Simulation summary

PBE predicts that Au<sub>2</sub>PbPSb in Amm2, #38 has a formation energy from the elements of 0.01 eV per atom.
PBE+D3(BJ) predicts that SnGe<sub>3</sub>Si<sub>2</sub>N<sub>8</sub> in Pm, #6 (+4.5% shear strain between [001] and [010]) has a computed smallest direct gap of 2.084 eV.
PBE+U gives Cs<sub>2</sub>V<sub>2</sub>O<sub>5</sub>F<sub>2</sub> in C2/c, #15 a formation energy from the elements of -2.61 eV per atom.
WC predicts that RuCoPtNi in Pmmm has a computed band gap of 0.00 eV.
PBE gives Ti<sub>2</sub>FeRh<sub>5</sub>B<sub>2</sub> in P4/mbm, #127 a volume of 12.7 Å³/atom.
PBE+U gives EuInAlO4 in C2 a computed band gap on the k-point mesh, which may exceed the true gap (0 if below 0.1 eV) of 0.22 eV.
RPBE predicts that Mg<sub>3</sub>PbS<sub>4</sub> in Pm-3m, #221 has a DOS within ~0.2 eV of E<sub>F</sub> of 0.015 states/eV per atom.
PW91 gives Ta<sub>3</sub>W<sub>2</sub>C<sub>5</sub> in Immm, #71 a DOS within ~0.2 eV of E<sub>F</sub> of 0.395 states/eV per atom.
PBEsol gives Ga<sub>3</sub>Al<sub>2</sub>N<sub>5</sub> in Imm2, #44 a volume of 11.0 Å³/atom.
MACE-MPA-0 (machine-learned potential) predicts that W<sub>2</sub>MoN<sub>3</sub> in R32, #155 (R32 order with 58% unlike pairs) has a volume of 9.9 Å³/atom.
LDA gives Zr<sub>10</sub>AlGaPb<sub>6</sub> in P-31m, #162 a DOS within ~0.4 eV of E<sub>F</sub> of 0.640 states/eV per atom.
LDA gives Re<sub>2</sub>S<sub>3</sub>Se in P3m1, #156 (remark: doubtful: it includes the strain energy of another functional's geometry) a formation energy from the elements of -0.37 eV per atom.
LDA gives SnSTe in P2<sub>1</sub>/m, #11 a computed band gap of 0.00 eV.
optB88-vdW gives CoCu2 in Fm-3m a magnetization M of 0.50 Bohr magnetons per atom.
PBEsol predicts that bismuth ferrite in R3c, #161 (remark: not the ground state) has a DOS within ~0.2 eV of E<sub>F</sub> of 0.604 states/eV per atom, a spin polarization near E<sub>F</sub> of -64.02 % and a maximum local spin moment of 2.795 Bohr magnetons. In the lab, it shows an ordered moment of 3.7 μB (perovskite, for Fe, neutron diffraction).
PBE predicts that Pb<sub>3</sub>Ge<sub>2</sub>Sn in P3m1, #156 has a volume of 35.6 Å³/atom.
HSE06 gives Ba<sub>2</sub>PbHfO<sub>6</sub> in P4/mmm, #123 a computed smallest direct gap of 2.668 eV.
PBE+D3(BJ) predicts that WMoS<sub>2</sub>Se<sub>2</sub> in P-6m2, #187 has a B<sub>0</sub> of 61 GPa.
PBE gives InGaAlAs<sub>3</sub> in Cm, #8 a crystallographic density D<sub>x</sub> of 4.730 g/cc, a mean nearest-neighbor separation of 2.514 Å, a cell length a of 15.41 Å, a length of lattice vector b of 4.154 Å, a unit-cell parameter c of 9.949 Å and a β (conventional cell) of 105.8 degrees.
LDA gives orthorhombic tungsten diphosphide a volume of 14.3 Å³/atom. Experiment gives it a volume of 14.64 Å³/atom (diffraction).
PBEsol predicts that In<sub>2</sub>GaAlP<sub>4</sub> in I-4, #82 (-2% biaxial strain in the (100) plane) has a unit-cell parameter c of 11.05 Å, a crystallographic density D<sub>x</sub> of 4.212 g/cc, a mean nearest-neighbor separation of 2.392 Å, a min. Ga–1NN distance of 2.346 Å, a longest Ga–neighbour distance in the first coordination sphere of 2.348 Å and a strain perpendicular to the (100) plane of 2.037 %.
PBEsol gives MgCdSc4O8 in F-43m a static k value of 15.7.
PET-OMat-S (machine-learned potential) predicts that Ta<sub>4</sub>TiN<sub>5</sub> in P-6m2, #187 (remark: without LO-TO splitting) has a highest Γ-point phonon frequency of 613 cm-1.
PBEsol predicts that SiGe in Imm2, #44 has a cell length a of 3.923 Å, a length of lattice vector b of 3.926 Å, a unit-cell parameter c of 16.58 Å, a crystallographic density D<sub>x</sub> of 3.930 g/cc and a mean nearest-neighbor separation of 2.387 Å.